crystal	symmetry	system	theory	remark	result	expt.
CuAu-ordered copper indium sulfide	P-4m2	-	SOGGA	without LO-TO splitting	top zone-centre optical mode 308 1/cm	CuInS2 (I-42d): highest zone-centre phonon 328 cm⁻¹ (infrared spectroscopy)
Ba2HgO2Br2	C2/m	+2.4% uniaxial strain along [001], other dimensions held	r2SCAN	-	ΔE vs. the undeformed cell 2.614 meV per atom; uniaxial stress (+ tensile, − compressive) 1.277 GPa	-
WNbCSi	Pmm2	fixed WMoCSi cell	MS0	-	density of electronic states g(E) within roughly 0.2 eV on either side of the Fermi level 0.529 states/eV per atom; average v_F 3.729 10⁵ m/s	-
In4AlP4As	Imm2	-	TPSSh	-	calculated band gap 1.40 eV	-
Ga3NSb2	I-4m2	-	PET-OMAD-S (machine-learned potential)	-	mean atomic volume 21.6 A^3/atom	-
Co7Cu	Fm-3m	-	PBEsol+SOC	-	density of electronic states g(E) within roughly 0.2 eV on either side of the Fermi level 1.216 states/eV per atom; highest spin moment of any atom 1.631 μ_B; maximum on-site orbital magnetic moment (absolute value) 0.077 μ_B	-
La2ZnPdO6	R-3	-	DD-r2SCANH	-	calculated band gap 3.28 eV	-
LiScSn2O6	R3	uniaxial strain ∥ [0001]: +2.4%	HSE06	-	mean atomic volume 11.6 A^3/atom	-
YbNi2Si2	I4/mmm	-	r2SCAN+SOC	-	density of electronic states g(E) within roughly 0.2 eV on either side of the Fermi level 2.337 states/eV per atom	-
HgInGaTe4	I-4	-	TASK	-	hole eff. mass (directional harmonic avg.) 0.227 m₀	-
TiRuRhIn	F-43m	-	r2SCAN	-	density of electronic states g(E) within roughly 0.2 eV on either side of the Fermi level 0.136 states/eV per atom; Drude plasma energy ħω_p averaged over directions 1.537 eV; ρ_0λ averaged over transport directions 76.16 10⁻¹⁶ Ω m²	-
hexagonal molybdenum ditelluride	-	uniaxial strain ∥ [0001]: +2%	rVV10	-	mean atomic volume 27.0 A^3/atom	unstrained MoTe2 (P63/mmc): volume 24.96 Å³/atom (diffraction)
LaGaSe2	Pmc21	-	PBEsol	-	bulk modulus K 66 GPa	-
MgZr4Zn	P4/mmm	-	r2SCAN	-	density 5.757 g/cm³; nearest-neighbor distance averaged over all atoms 3.035 Å; cell parameter a 3.218 Å; c lattice constant 12.66 Å; average Zn-site bond length (12 nearest neighbors) 3.004 Å	-
ordered Mg0.6Zn0.4S0.8Te0.2	P1	-	SevenNet-l3i5 (machine-learned potential)	-	transverse wave speed c_T in a polycrystalline solid 2.479 km s⁻¹; Debye characteristic temperature from elastic data 288.2 K	-
TiTaNbAl5	P4/mmm	-	PBEsol	-	bulk modulus K 132 GPa	-